isokite (CaFMgO4P), +3.38% shear strain between [100] and [010] | r2SCAN | energy relative to the unstrained cell 1.801 meV/atom | shear stress 1.613 GPa
GePdSi [No. 107] | r2SCAN | volume 15.8 Å³ per atom
LuYTa2O8 [P2] | PBEsol | transverse speed of sound in a polycrystal 2.883 km/s | elastic Debye temperature 419.6 K
K3Na2RbSb2 [No. 156] | PBEsol | volume 37.6 Å³ per atom
In3Al2AsSb4 [R3m] | r2SCAN | lowest optical phonon at the zone centre (negative if imaginary) 29.35 cm⁻¹
Cl6Mo [No. 162], at 1 GPa | HSE06+D3 | calculated smallest direct gap 1.889 eV
Sr2Au2ZnSi5 [Amm2], -0.5% uniaxial strain along [100] | PBEsol | volume 19.2 Å³ per atom
CuS4SbTl2 [No. 121] | WC | lowest optical phonon at the zone centre (negative if imaginary) 10.06 cm⁻¹
GeHInSr [No. 156] | r2SCAN (remark: without LO-TO splitting) | highest zone-center phonon frequency 1078 cm⁻¹
S4Sc3Y [No. 221] | r2SCAN | calculated band gap 0.00 eV
Ga4NP3 [No. 25] | r2SCAN | volume 17.7 Å³ per atom
AlSr2Zn3 [No. 8] | PBEsol | bulk modulus 42 GPa
delta′-niobium(III) nitride [No. 194] | PBEsol | density of states within about 0.2 eV of the Fermi level 0.205 states/eV per atom | mean Fermi velocity 4.725 10⁵ m/s | Drude plasma energy (mean over directions) 3.470 eV | Drude plasma energy (in the basal plane) 3.247 eV | Drude plasma energy (along c) 3.877 eV | resistivity times mean free path, ρλ (mean over directions) 20.74 10⁻¹⁶ Ω m² [observed: NbN (Fm-3m): plasma energy 7.17 eV (film, 295 K, Drude-Lorentz fit to published optical spectra), plasma energy 8.89 eV (film, Drude-Lorentz fit to a published dielectric function)]
AlB3N4 [No. 215], +1.5% uniaxial strain along [111] | r2SCAN | lowest optical phonon at the zone centre (negative if imaginary) 470.8 cm⁻¹ | mean lattice thermal conductivity at 300 K 114.6 W/(m K) | lattice thermal conductivity across the c axis at 300 K 116.9 W/(m K) | lattice thermal conductivity along the c axis at 300 K 110.0 W/(m K) | mean lattice thermal conductivity at 300 K with a single isotope of each element 120.6 W/(m K)
Mg3Rh2PtIn3 [P-62m] | r2SCAN | density of states within about 0.2 eV of the Fermi level 0.438 states/eV per atom
MoNiRu [No. 187] | LDA | density of states within about 0.2 eV of the Fermi level 1.441 states/eV per atom | mean Fermi velocity 2.921 10⁵ m/s